Computed values

compound & symmetry & experiment & theory & volume per atom [Å^3/atom] \\
\hline
orthorhombic barium titanium oxide (BaTi2O5) & Cmm2 & BaTi2O5 (C2): volume = 12.70 Å³/atom (293 K, diffraction) & DFT (r2SCAN) & 12.4 \\
hexagonal ordered K0.5Li0.5O & P63/mmc & - & r²SCAN+rVV10 & 12.5 \\
rhombohedral barium protactinium phosphide (BaPaP2) & R-3m & - & DFT (r2SCAN) & 27.8 \\
monoclinic KFeSeS & C2 & - & DFT (r2SCAN) & 26.7 \\
cubic Ru-Mo-Ga compound Ru2MoGa & Fm-3m & - & DFT (r2SCAN) & 14.2 \\
Ca2Ge & Fm-3m & Ca2Ge (P63mc): volume = 31.39 Å³/atom (diffraction) & DFT (r2SCAN) & 30.7 \\
rhombohedral magnesium gallium nitride (MgGa2N2) & R-3m & - & hybrid DFT (HSE06) & 11.6 \\
hexagonal Ba-In-Sn compound BaInSn4 & P6/mmm & - & DFT (r2SCAN) & 30.5 \\
cubic beryllium aluminum boride (BeAlB) & F-43m & - & r²SCAN+rVV10 & 10.1 \\
rhombohedral magnesium scandium tantalum oxide (Mg2ScTaO6) & R3 & - & r²SCAN+rVV10 & 10.9 \\
CdUO4 & Cmmm & volume = 14.09 Å³/atom (diffraction) & r²SCAN+D4 & 14.1 \\
orthorhombic CsP2ON3 & Ima2 & - & DFT (r2SCAN) & 14.4 \\